Simulation summary

Compound	Space group	Case	Functional	Remark	Result	measured
tetragonal KBeVO4	I-4	-	r²SCAN	-	enthalpy of formation -2.67 eV/atom	-
RbCr2F6	P2/m	-	r2SCAN+U	the magnetic order is undecided	total magnetic moment per atom 0.78 μB per atom	-
hexagonal Ba2CrRuO6	P63mc	-	r²SCAN	-	mean atomic volume 13.3 Å³ per atom	-
cubic spinel CoFe2O4	-	-	HSE	-	enthalpy of formation -1.71 eV/atom	formation enthalpy -1087.8 kJ/mol
trigonal Ac2NiMnO6	P-3m1	-	r2SCAN+U	-	ρ 9.01 g/cc; formation energy with respect to competing phases 32 meV atom⁻¹	-
Li2Cu3AlO6	C2/m	-	r²SCAN	-	enthalpy of formation -1.60 eV/atom	-
triclinic LiNi(SO4)F	P-1	-	a test of r2SCAN+U's magnetic order (no splitting calculated)	-	HSE06-calculated average altermagnetic (AM) splitting of opposite-spin bands 0.000 eV	-
hexagonal Gd3RhPt2Sn3	P-62m	-	GGA-PBE	-	total magnetic moment per atom 0.00 μB per atom	-
orthorhombic LaSbTe	Pnma	-	rev-vdW-DF2	-	ρ 6.95 g/cc; DOS at EF 0.178 per eV per atom	-
monoclinic GaAsO3	P21	-	r2SCAN+rVV10	-	enthalpy of formation -1.66 eV/atom	-
wurtzite MnO	-	start: r²SCAN	G₀W₀@r2SCAN	-	Eg (G0W0/r2SCAN) 1.58 eV; minimum spin-conserving direct band gap (r2SCAN+G0W0) 1.63 eV; CBM exchange splitting ΔEex (G₀W₀/r²SCAN) 0.00 eV; valence band edge spin splitting (G0W0 on r2SCAN) 0.00 eV	MnO (Fm-3m): band gap 3.7 eV
olivine-type Mg2SnS4	-	-	HSEsol	-	calculated smallest direct band-gap energy Eg,dir 3.28 eV; bandgap calculated with spin–orbit coupling (SOC) 3.26 eV; ρ 3.29 g/cc; formation energy with respect to competing phases 13 meV atom⁻¹	band gap 2.05 eV (orthorhombic, approximate), density 3.237 g/cm³ (orthorhombic, single crystal, calculated from X-ray cell)
orthorhombic NiBr2	Pnnm	spin polarization neglected	r2SCAN+rVV10	-	mean atomic volume 25.2 Å³ per atom	NiBr2 (R-3m): volume 24.21 Å³/atom (diffraction)
monoclinic Ba2LuTaO6	P21/c	-	r²SCAN	-	ρ 8.11 g/cc; formation energy with respect to competing phases 181 meV atom⁻¹; atomization energy per atom 6.65 eV/atom	-
orthorhombic RbKPdSb2	Cmcm	-	r2SCAN+rVV10	-	ρ 4.79 g/cc; atomization energy per atom 2.95 eV/atom	-
FeAlMoO4	Imma	-	r2SCAN+U	-	mean atomic volume 10.9 Å³ per atom	-
tetragonal NaMn2CuAs2	I41md	-	HSE	-	calculated smallest direct band-gap energy Eg,dir 1.54 eV; ρ 4.81 g/cc	-
orthorhombic TlTaB2O6	Pmn21	-	r²SCAN	-	ρ 6.01 g/cc; formation energy with respect to competing phases 1 meV atom⁻¹; atomization energy per atom 6.50 eV/atom	-
tetragonal Rb2MgCl2F2	I4/mmm	-	r2SCAN+rVV10	-	mean atomic volume 20.9 Å³ per atom	-
tetragonal RbCoO2	I-42d	-	r2SCAN+rVV10	-	calculated smallest direct band-gap energy Eg,dir 0.23 eV	-
A-type La2O3	-	-	GGA-PBE	-	calculated smallest direct band-gap energy Eg,dir 3.96 eV	La2O3 (C-form, Ia-3): optical gap 5.6 eV (film, onset of strong absorption, UV absorption edge)
orthorhombic Ti2CrSi6	P2221	spin polarization neglected	r²SCAN	-	mean atomic volume 13.1 Å³ per atom	-
tetragonal CrB2O4	I-4	-	r2SCAN+U	-	enthalpy of formation -2.36 eV/atom	-
hexagonal LiZnP	P63mc	-	r²SCAN	-	mean atomic volume 15.0 Å³ per atom	LiZnP (F-43m): volume 16.08 Å³/atom (diffraction)